Simulation summary

With DFT (PBEsol), we obtain for Sr2CaMoO6 in Fm-3m (P = 3 GPa) (remark: without LO-TO splitting) a highest zone-center phonon frequency of 875 cm⁻¹.
As measured, TiO2 (P42/mnm) has a highest zone-centre phonon of 828 cm⁻¹ (300 K, polarised Raman). Calculations on rutile (TiO2) with DFT (PBEsol) (remark: without LO-TO splitting) yield a highest zone-center phonon frequency of 797 cm⁻¹.
Calculations on TiAl in P-6m2 with SevenNet-0 (machine-learned potential) (remark: without LO-TO splitting) yield a highest zone-center phonon frequency of 220 cm⁻¹.
Calculations on NbMo2 in Fmmm with DFT (PBE) (remark: without LO-TO splitting) yield a highest zone-center phonon frequency of 230 cm⁻¹.